Pt2Cu5Ni in I4/mmm / DFT-r2SCAN / D(E) averaged from about 0.4 eV below to about 0.4 eV above E_F 0.792 states/eV per atom / maximum zone-centre vibrational frequency of the computational cell 255.9 cm⁻¹ / energy relative to the composition-weighted average of PtNi₃ and PtCu₃ in their Pm-3m forms 33.89 meV atom⁻¹
FeAsO4 in I41md / PBEsol+SOC / D(E) averaged from about 0.4 eV below to about 0.4 eV above E_F 0.258 states/eV per atom / maximum atom-resolved spin moment 0.866 Bohr magnetons / maximum on-site orbital magnetic moment (absolute value) 0.022 Bohr magnetons [observed: FeAsO4 (P21/c): ordered moment 4.01 μB (for Fe, 4.2 K, time-of-flight neutron powder diffraction)]
Sr2EuCaMg2 in I4/mmm / DFT-r2SCAN (remark: not the ground state) / D(E) averaged from about 0.4 eV below to about 0.4 eV above E_F 1.539 states/eV per atom / electron spin polarization in an energy window around E_F 39.01 % / maximum atom-resolved spin moment 7.107 Bohr magnetons
TaVCu₆Zn₄ in #139, +1.2% [110]/[001] shear strain / DFT-PBEsol / D(E) averaged from about 0.4 eV below to about 0.4 eV above E_F 0.488 states/eV per atom / strain energy 0.566 meV atom⁻¹ / shear stress 1.200 GPa
Ta3TiV2C6 in P4mm / DFT-HSE06 / D(E) averaged from about 0.4 eV below to about 0.4 eV above E_F 0.338 states/eV per atom
MnAl₂ in #123 / DFT-r2SCAN / D(E) averaged from about 0.4 eV below to about 0.4 eV above E_F 0.481 states/eV per atom / electron spin polarization in an energy window around E_F -32.91 % / maximum atom-resolved spin moment 2.275 Bohr magnetons
Ca₂IrInN in #123 / DFT-HSE06 / D(E) averaged from about 0.4 eV below to about 0.4 eV above E_F 0.396 states/eV per atom
Ir3Se8 in R-3 / DFT-r2SCAN / D(E) averaged from about 0.4 eV below to about 0.4 eV above E_F 0.346 states/eV per atom / shear modulus (VRH average) 63.39 GPa / polycrystalline Young's modulus (Hill) 156.1 GPa / second-order elastic constant C11 177.2 GPa / second-order elastic constant C12 53.96 GPa / second-order elastic constant C13 65.02 GPa